DFT results

| Formula | Space group | Functional | Remark | Result | experiment |
|---|---|---|---|---|---|
| cubic InRh | P2$_1$3 | r2SCAN | - | ρ 10.60 g/cm^3; average nearest-neighbor distance 2.714 Å; cell parameter a 5.147 Å; average distance from the In site to its 13 nearest neighbors 2.956 Å | - |
| 1T-HfSe$_2$ | P$\bar{3}$m1 | r²SCAN+D3(BJ) | - | ρ 7.383 g/cm^3; average nearest-neighbor distance 2.667 Å; cell parameter a 3.752 Å; unit-cell parameter c 6.206 Å; average distance from Hf to its 6 nearest neighbors 2.667 Å | density 7.46 g/cm³, a = 3.745, c = 6.16 Å (hexagonal) |
| cubic IrTa$_3$ | Pm$\bar{3}$n | r2SCAN | - | ρ 17.98 g/cm^3; average nearest-neighbor distance 2.646 Å; cell parameter a 5.140 Å; average distance from the Ir site to its 12 nearest neighbors 2.873 Å | - |
| orthorhombic Sc$_3$SiTeSe | Imm2 | r2SCAN | - | ρ 4.601 g/cm^3; average nearest-neighbor distance 2.719 Å; average distance from Se to its 6 nearest neighbors 2.822 Å; average distance from Te to its 6 nearest neighbors 2.913 Å | - |
| SrAu2GaSn | Imm2 | PBEsol | - | ρ 9.906 g/cm^3; average nearest-neighbor distance 2.731 Å; cell parameter a 4.335 Å; lattice constant b 4.396 Å; unit-cell parameter c 11.79 Å; avg. 1NN shell distance (Au site) 2.882 Å | - |
| hexagonal AlAgSc | P$\bar{6}$m2 | PBEsol | - | ρ 5.429 g/cm^3; average nearest-neighbor distance 2.736 Å; cell parameter a 4.483 Å; unit-cell parameter c 3.160 Å; average distance from the Al site to its 3 nearest neighbors 2.588 Å | - |
| alpha-cadmium sulfate | Pmn2₁, orthorhombic | HSE06 | - | ρ 4.572 g/cm^3; average nearest-neighbor distance 1.602 Å; cell parameter a 6.518 Å; lattice constant b 4.807 Å; unit-cell parameter c 4.833 Å; average distance from the Cd site to its 6 nearest neighbors 2.348 Å | density 4.69 g/cm³ (orthorhombic, 298 K), a = 6.558, b = 4.698, c = 4.719 Å (diffraction, on the paper's own axes) |
| Pr2Sn2O5S2 | I4/mmm | PBEsol | - | ρ 5.955 g/cm^3; average nearest-neighbor distance 2.260 Å; cell parameter a 3.925 Å; unit-cell parameter c 24.02 Å; average distance from the Sn site to its 5 nearest neighbors 2.038 Å | - |
| HfZrMoGa | P4mm | r2SCAN | - | ρ 9.752 g/cm^3; average nearest-neighbor distance 2.871 Å; cell parameter a 3.422 Å; unit-cell parameter c 6.329 Å; average distance from the Ga site to its 14 nearest neighbors 3.098 Å | - |
| Au2CaSiTe4 | I-42m | r2SCAN | - | ρ 6.249 g/cm^3; average nearest-neighbor distance 2.658 Å; cell parameter a 6.713 Å; unit-cell parameter c 11.47 Å; average distance from the Ca site to its 4 nearest neighbors 3.095 Å | - |
| cubic GaPdHf$_2$ | Fm$\bar{3}$m | r2SCAN | - | ρ 12.12 g/cm^3; average nearest-neighbor distance 2.873 Å; cell parameter a 6.635 Å; average distance from the Pd site to its 8 nearest neighbors 2.873 Å | - |
| TaNb4 | R-3m | r2SCAN | - | ρ 10.18 g/cm^3; average nearest-neighbor distance 2.837 Å; cell parameter a 4.674 Å; unit-cell parameter c 14.29 Å; average distance from the Nb site to its 8 nearest neighbors 2.858 Å | - |
| tetragonal Cd$_2$Mg$_2$CsP$_3$ | P4mm | r2SCAN | - | ρ 4.029 g/cm^3; average nearest-neighbor distance 2.743 Å; cell parameter a 4.405 Å; unit-cell parameter c 10.60 Å; avg. 1NN shell distance (P site) 2.664 Å | - |
| monoclinic C$_4$O$_6$ | P2$_1$/c | rVV10 | - | ρ 2.147 g/cm^3; average nearest-neighbor distance 1.290 Å; cell parameter a 4.726 Å; lattice constant b 5.834 Å; unit-cell parameter c 9.075 Å; β (conventional cell) 117.1 degrees | - |
| MgZnPb2As4 | I-4 | r2SCAN | - | ρ 5.975 g/cm^3; average nearest-neighbor distance 2.553 Å; cell parameter a 6.040 Å; unit-cell parameter c 12.25 Å; average distance from the Pb site to its 4 nearest neighbors 2.721 Å | - |
| tetragonal BeS | P4/nmm | r²SCAN+D3(BJ) | - | ρ 2.163 g/cm^3; average nearest-neighbor distance 2.115 Å; cell parameter a 3.475 Å; unit-cell parameter c 5.225 Å; average distance from the S site to its 4 nearest neighbors 2.115 Å | BeS (ZnS type, F-43m): density 2.36 g/cm³ |
| orthorhombic ZrHgCu$_2$Se$_2$Te$_2$ | Fmm2 | r2SCAN | - | ρ 6.332 g/cm^3; average nearest-neighbor distance 2.528 Å; cell parameter a 8.450 Å; lattice constant b 8.598 Å; unit-cell parameter c 12.02 Å; average distance from the Zr site to its 4 nearest neighbors 2.668 Å | - |
| orthorhombic IrPtW$_2$ | Amm2 | r2SCAN | - | ρ 20.70 g/cm^3; average nearest-neighbor distance 2.736 Å; cell parameter a 4.498 Å; lattice constant b 5.569 Å; unit-cell parameter c 9.669 Å; average distance from the Ir site to its 12 nearest neighbors 2.781 Å | - |
| tetragonal Ca$_2$SSe | P4/mmm | r2SCAN | - | ρ 3.222 g/cm^3; average nearest-neighbor distance 2.910 Å; cell parameter a 4.115 Å; unit-cell parameter c 5.819 Å; average distance from the Ca site to its 6 nearest neighbors 2.910 Å | - |
| monoclinic W$_4$HfS$_{10}$ | C2/m | r²SCAN+rVV10 | - | ρ 7.124 g/cm^3; average nearest-neighbor distance 2.430 Å; cell parameter a 20.90 Å; lattice constant b 3.295 Å; unit-cell parameter c 8.476 Å; β (conventional cell) 99.57 degrees | - |
| cubic InPdTiMg | F$\bar{4}$3m | r2SCAN | - | ρ 6.887 g/cm^3; average nearest-neighbor distance 2.843 Å; cell parameter a 6.565 Å; average distance from the Ti site to its 8 nearest neighbors 2.843 Å | - |
| orthorhombic ZnHgO$_2$ | C222 | r2SCAN | - | ρ 8.614 g/cm^3; average nearest-neighbor distance 2.040 Å; cell parameter a 5.046 Å; lattice constant b 13.86 Å; unit-cell parameter c 4.927 Å; average distance from the Hg site to its 4 nearest neighbors 2.272 Å | - |
| hexagonal AgCoNb | P6$_3$/mmc | r2SCAN | - | ρ 9.425 g/cm^3; average nearest-neighbor distance 2.603 Å; cell parameter a 4.426 Å; unit-cell parameter c 5.394 Å; average distance from the Co site to its 11 nearest neighbors 2.763 Å | - |
| cubic LiPd$_7$ | Fm$\bar{3}$m | r2SCAN | - | ρ 10.71 g/cm^3; average nearest-neighbor distance 2.742 Å; cell parameter a 7.755 Å; average distance from the Li site to its 12 nearest neighbors 2.742 Å | - |
| trigonal Pb$_3$Ge$_2$Si | P3m1 | r2SCAN | - | ρ 7.035 g/cm^3; average nearest-neighbor distance 2.718 Å; cell parameter a 4.456 Å; unit-cell parameter c 10.91 Å; average distance from the Pb site to its 4 nearest neighbors 2.729 Å | - |
| orthorhombic GeSi$_5$C$_6$ | Pmm2 | r2SCAN | - | ρ 3.729 g/cm^3; average nearest-neighbor distance 1.889 Å; cell parameter a 3.105 Å; lattice constant b 9.317 Å; unit-cell parameter c 4.389 Å; average distance from the Ge site to its 4 nearest neighbors 1.962 Å | - |
| triclinic GaAlBeTe$_3$Se | P1 | HSE06 | - | ρ 4.946 g/cm^3; average nearest-neighbor distance 2.404 Å; cell parameter a 5.744 Å; lattice constant b 5.752 Å; unit-cell parameter c 7.014 Å; average distance from Al to its 4 nearest neighbors 2.569 Å | - |
| rhombohedral SrNaTeI | R3m | r2SCAN | - | ρ 4.086 g/cm^3; average nearest-neighbor distance 3.250 Å; cell parameter a 4.749 Å; unit-cell parameter c 22.79 Å; average distance from the Sr site to its 6 nearest neighbors 3.345 Å | - |
| In2GaAsP2 | Cm | r2SCAN | - | ρ 5.281 g/cm^3; average nearest-neighbor distance 2.499 Å; cell parameter a 6.660 Å; lattice constant b 5.059 Å; unit-cell parameter c 8.145 Å; β (conventional cell) 91.50 degrees | - |
| orthorhombic Sn$_2$Ir$_3$Ti$_3$Li$_3$Si | Imm2 | r2SCAN | - | ρ 9.470 g/cm^3; average nearest-neighbor distance 2.590 Å; cell parameter a 4.349 Å; lattice constant b 13.10 Å; unit-cell parameter c 6.198 Å; average distance from Sn to its 8 nearest neighbors 2.725 Å | - |
| rhombohedral Ni$_3$FePdCr | R3m | r2SCAN | not the ground state | ρ 8.715 g/cm^3; average nearest-neighbor distance 2.471 Å; cell parameter a 4.760 Å; unit-cell parameter c 11.37 Å; average distance from Ni to its 6 nearest neighbors 2.367 Å; average distance from Fe to its 6 nearest neighbors 2.341 Å | - |
| monoclinic ScLiK$_2$I$_3$Br$_3$ | Cm | r2SCAN | - | ρ 3.694 g/cm^3; average nearest-neighbor distance 2.887 Å; cell parameter a 10.40 Å; lattice constant b 11.97 Å; unit-cell parameter c 7.484 Å; β (conventional cell) 133.6 degrees | - |